First-principles data

Calculations on VN (P6̄m2, no. 187) (fixed TaN cell) with DFT-PBEsol yield a density of states at the Fermi level of 0.141 states/eV per atom.
With DFT-PBEsol, we obtain for Th₂CeO₆ (Immm, no. 71) (under uniaxial strain of -0.8% in the [001] direction) (remark: doubtful) a hole mass (harmonic mean over directions) of 1.204 m_e.
Calculations on Pt3Cu3Si2 (Pmmm) with PET-OMat-S (machine-learned potential) yield an energy of formation of -0.3 eV/atom.
Calculations on WMo2ReS8 (P-6m2) (+2.4% biaxial strain in the (0001) plane) with GFN1-xTB (tight binding) (remark: doubtful: it relaxed to a cell whose proportions differ from the given one's by over 8%) yield a density of states within about 0.4 eV of the Fermi level of 0.201 states/eV per atom, an energy relative to the unstrained cell of 12.19 meV/atom and a mean in-plane stress, positive in tension of 4.518 GPa.
With DFT (LDA), we obtain for PbSrRu₂O₆ (Imm2, no. 44) a density of states within about 0.2 eV of the Fermi level of 0.755 states/eV per atom, a spin polarisation near the Fermi level of -14.92 % and a largest spin moment on one atom of 0.870 μB.
With DFT-r2SCAN, we obtain for TlScS2 (P63/mmc) (+2% biaxial strain in the (0001) plane, other dimensions held) a calculated band gap of 1.1 eV. Experimentally, unstrained TlScS2 (P63/mmc) has a band gap of 1.51 eV (optical).
Calculations on InAl2 (Cmcm) with DFT-r2SCAN yield a lattice constant a of 4.056 Å, a lattice constant b of 14.33 Å, a lattice constant c of 4.148 Å, a density of 4.649 g/cm³ and a mean distance to the nearest neighbour of 2.846 Å.
Calculations on BaSr₂Ti₃O₉ (P4/mmm, no. 123) (biaxial ε_∥ = +0.8%, (001) plane) with HSE03 yield a calculated smallest direct gap of 3.154 eV.